DFT results

Formula & Space group & System & Theory & Remark & Result & experimental value \\
\hline
GeP & - & Si substituting for P in a sheet, 1 in 24 & N12 & doubtful: a missing or small moment may come from starting with too little spin, or none & work function 5.16 eV & - \\
orthorhombic HCdOF & #31 & - & SevenNet-l3i5 (machine-learned potential) & - & volume 12.1 Å³/atom & - \\
SrRuGa & P4/nmm & (101) surface, 11.3 Å film & DFT (PBEsol) & - & density of states within about 0.2 eV of the Fermi level 0.604 states/eV per atom & - \\
hexagonal Zr$_3$Ti$_3$GaBi$_2$ & #189 & - & DFT-LDA & - & theoretical band gap 0.00 eV & - \\
monoclinic LaP$_2$ & #9 & substitutional Sr impurity at the La site (SrLa) (site 3 of 4), 1 in every 8 substituted & r2SCAN meta-GGA & - & lattice constant a 12.62 Å; lattice constant b 14.04 Å; lattice constant c 8.898 Å; mean distance from the doped site to its 10 nearest neighbours 3.161 Å; change in volume per atom 0.710 % & - \\
monoclinic V$_3$Mo$_8$ & #12 & substitutional Cr impurity at the vanadium site (Cr$_\text{V}$) (site 2 of 2), 1 in every 9 substituted & DFT-LDA & - & density of states within about 0.4 eV of the Fermi level 0.591 states/eV per atom & - \\
Sr4IrAu & P4/mmm & (101) surface, 8.5 Å film & r2SCAN meta-GGA & - & work function 2.53 eV & - \\
AlPSSe3 & P1 & Br substituting for S, 1 in 8 & r2SCAN0 & - & theoretical widest gap near the Fermi level 2.311 eV; theoretical gap between filled and empty levels 2.311 eV; net spin moment of the cell 1 μB; largest spin moment on one atom 0.292 μB & - \\
orthorhombic Hf$_2$O(001) slab & #58 & slab thickness = 7.9 Å & r2SCAN+D3(BJ) & - & density of states within about 0.2 eV of the Fermi level 0.628 states/eV per atom & - \\
tetragonal Ba$_2$MgCu$_2$ & #127 & substitutional Mn impurity at the Cu site (MnCu), Mn doping level: 12.5% & DFT-LDA & - & density of states within about 0.4 eV of the Fermi level 0.785 states/eV per atom; spin polarisation near the Fermi level -15.69 %; net spin moment of the cell 3.887 μB; largest spin moment on one atom 4.136 μB & - \\
monoclinic LaPt$_4$CuAl$_2$ & #12 & - & r2SCAN meta-GGA & - & lattice constant a 7.315 Å; lattice constant b 4.241 Å; lattice constant c 9.269 Å; density 12.40 g/cm³; mean distance to the nearest neighbour 2.630 Å; mean distance from Al to its 7 nearest neighbours 2.593 Å & - \\
orthorhombic Pb$_5$S$_2$Se$_3$(001) slab & #71 & slab thickness = 10.6 Å & r2SCAN meta-GGA & - & surface energy 0.54 J/m2 & - \\
MgLaPd2 & R-3m & (10-10) surface, 7.8 Å film & DFT (PBEsol) & - & work function 3.21 eV & - \\
CaMnF6 & C2/m & (100) surface, 7.8 Å film & HSEsol & - & net magnetic moment 0.38 μB/atom & - \\
tetragonal Sc$_2$Pd$_9$Te & #123 & substitutional P impurity at the Te site (PTe), 1 in every 4 substituted & r2SCAN meta-GGA & - & lattice constant a 3.957 Å; lattice constant c 12.21 Å; mean distance from the doped site to its 12 nearest neighbours 2.819 Å; change in volume per atom -0.504 % & - \\
rhombohedral LiSbF$_6$(10$\bar{1}$0) slab & #148 & slab thickness = 4.5 Å & r2SCAN+D3(BJ)-ATM+SOC & - & theoretical smallest direct gap 1.306 eV & - \\
tetragonal Zr$_2$PdCu$_3$In$_2$ & #115 & substitutional Sn impurity at the In site (SnIn), 1 in every 8 substituted & HSEsol & - & density of states within about 0.4 eV of the Fermi level 0.214 states/eV per atom & - \\
tetragonal CrRh$_8$ & #139 & - & DFT (PBEsol) & without LO-TO splitting & highest zone-center phonon frequency 257 cm-1 & - \\
monoclinic Co$_3$Pt$_2$Ni$_4$ & #12 & - & DFT (PBEsol) & - & volume 11.6 Å³/atom & - \\
trigonal Ba$_3$Mn$_2$WO$_9$ & #164 & substitutional Pt impurity at the Mn site (PtMn), 1 in every 4 substituted & r2SCAN0 & - & theoretical widest gap near the Fermi level 1.516 eV; theoretical gap between filled and empty levels 1.516 eV; net spin moment of the cell 13 μB; largest spin moment on one atom 4.271 μB & - \\
Ti5Ta2Pd & Fmm2 & neutral O interstitial, 32-atom cell, from the pure elements & r2SCAN+D3(BJ) & - & formation energy -5.61 eV & - \\
La2RuAlO6 & R-3 & (11-20) surface, 8.3 Å film & r2SCAN meta-GGA & - & mean distance to the nearest neighbour 1.981 Å; distance between the film's outermost nuclei 7.720 Å; shortest distance between two atoms 1.793 Å & - \\
alpha-Zn$_3$V$_2$O$_8$ & - & - & TM & - & theoretical widest gap near the Fermi level 2.852 eV; theoretical gap between filled and empty levels 2.852 eV & band gap = 2.96 eV (powder, UV-vis absorption edge with integrating sphere) \\
orthorhombic Li$_3$Ca$_2$Sc$_3$ & #38 & - & DFT (PBEsol) & - & formation energy 0.28 eV/atom & - \\